Benchmark for YbSn (P4/mmm)

Volume
- calculated, r2SCAN+rVV10: 25.86 Å³/atom
- calculated, r2SCAN: 26.4 Å³/atom
- calculated, PBEsol: 25.4 Å³/atom
- experiment: 27.06 Å³/atom (diffraction)